{"compound": "CrMoW2N4", "space_group": "P-6, No. 174", "method": "PET-OMat-S (machine-learned potential)", "volume [Å³ per atom]": 10}
{"compound": "ordered ZnSe0.5Te0.5", "space_group": "Cm, No. 8", "method": "PET-OMat-S (machine-learned potential)", "volume [Å³ per atom]": 27}
{"compound": "BiO2", "space_group": "C2/c, No. 15", "system": "+1.5% biaxial strain parallel to (100)", "observed": "unstrained BiO2 (C2/c): volume = 13.98 Å³/atom (diffraction)", "method": "HSE06", "volume [Å³ per atom]": 15}
{"compound": "AlTa2HfC3", "space_group": "R3m, No. 160", "method": "r²SCAN", "volume [Å³ per atom]": 12}
{"compound": "Mo2AgYO8", "space_group": "P-3m1, No. 164", "method": "HSE06", "volume [Å³ per atom]": 17}
{"compound": "Ga5InSb3As3", "space_group": "Pmm2, No. 25", "method": "MS1", "volume [Å³ per atom]": 27}
{"compound": "V3ZrC2N2", "space_group": "P-6m2, No. 187", "method": "PET-OMat-S (machine-learned potential)", "volume [Å³ per atom]": 10}
{"compound": "GaAuSe2", "space_group": "P4_2/m, No. 84", "method": "LDA", "remark": "doubtful: it relaxed to a cell whose proportions differ from the given one's by over 8%", "volume [Å³ per atom]": 27}